First-principles data

| formula | symmetry | system | observed | functional | remark | highest Γ-point phonon frequency [1/cm] |
|---|---|---|---|---|---|---|
| Bi₄Sb₂S₃ | P3̄m1, trigonal | +2.25% equibiaxial strain in (0001) | - | PET-OMat-S+D3(BJ) (machine-learned potential) | without LO-TO splitting | 205 |
| CaYCuS₃ (calcium yttrium copper sulfide) | C2/m, monoclinic | - | - | SevenNet-l3i5 (machine-learned potential) | without LO-TO splitting | 305 |
| CsKSe (cesium potassium selenide) | R3̄m, rhombohedral | - | - | DFT-r2SCAN | without LO-TO splitting | 130 |
| Ga₂Se₂Te | R3̄m, rhombohedral | +0.5% equibiaxial strain in (0001) | - | r2SCAN+rVV10 | without LO-TO splitting | 234 |
| Zr2N2O | I4/mmm | - | - | DFT (LDA) | without LO-TO splitting | 774 |
| CoAg₂Ba₂O₂Se₂ | I4/mmm, tetragonal | - | - | DFT-PBEsol | without LO-TO splitting | 391 |
| Ag-Al compound Ag₅Al | P4/mmm, tetragonal | -1.5% uniaxial strain parallel to [100] | - | EAM (force field) | without LO-TO splitting | 242 |
| Nb₃TiCN₃ | Pm3̄m, cubic | - | - | DFT-PBEsol | without LO-TO splitting | 606 |
| CuC₂N₃ | Cmcm, orthorhombic | - | highest zone-centre phonon 2294 cm⁻¹ (powder, Raman and infrared spectroscopy) | rVV10 | without LO-TO splitting | 2362 |
| YWF₆ (yttrium tungsten fluoride) | Fm3̄m, cubic | - | - | DFT-HSE06 | doubtful: the result may have an error that comes from the set-up or the analysis; without LO-TO splitting | 469 |
| Hg₂Zn₃CdS₅Se | Cm, monoclinic | +2.4% equibiaxial strain in (001) | - | PET-MAD-S 1.6+D3(BJ) (machine-learned potential) | without LO-TO splitting | 315 |
| CaIrNiP₂ (calcium iridium nickel phosphide) | I4̄m2, tetragonal | - | - | DFT-PBEsol | without LO-TO splitting | 376 |
| ordered GeS₀.₅Se₁.₅ | Pm, monoclinic | same cell size and shape as Hf₂SSe₃ | - | rVV10 | doubtful: differences from other cells or methods may come from unequal k-meshes, smearings or other settings; without LO-TO splitting | 276 |
| Eu4Sb2O | I4/mmm | - | - | MACE-MPA-0 (machine-learned potential) | without LO-TO splitting | 260 |
| TiNi2In | Fm-3m | - | - | DFT-PBEsol | without LO-TO splitting | 223 |
| ordered Sn₀.₁₂₅Ge₀.₆₂₅Si₀.₂₅ | Cmm2, orthorhombic | - | - | DFT-r2SCAN | without LO-TO splitting | 387 |
| La₂TiNbGe₂ (lanthanum titanium niobium germanide) | P4̄m2, tetragonal | +2% equibiaxial strain in (001) | - | HISS | without LO-TO splitting | 250 |
| SrCu₂Te₂ (strontium copper telluride) | I4/mmm, tetragonal | ε = +2.4% along [100], all other strain components zero | - | DFT-HSE06 | without LO-TO splitting | 135 |
| Fe₂Sr₂OS₂H₂ | I4/mmm, tetragonal | - | - | DFT-r2SCAN | without LO-TO splitting | 955 |
| Co₂ZrBSi | I4mm, tetragonal | - | - | SevenNet-l3i5 (machine-learned potential) | without LO-TO splitting | 506 |
| AgAl | P213 | - | - | DFT-PBEsol | without LO-TO splitting | 281 |
| alpha-WCl₆ | - | at p = 4 GPa | WCl6 (R-3) at ambient pressure: highest zone-centre phonon 409 cm⁻¹ (powder, 295 K, FT-Raman) | r2SCAN+D3(BJ) | without LO-TO splitting | 430 |
| Ga5AlP4As2 | P3m1 | -2% uniaxial strain along [11-20] | - | DFT-r2SCAN | without LO-TO splitting | 465 |
| Pb₂ZnSnSe₄ (lead zinc tin selenide) | P2/m, monoclinic | - | - | DFT-r2SCAN | without LO-TO splitting | 160 |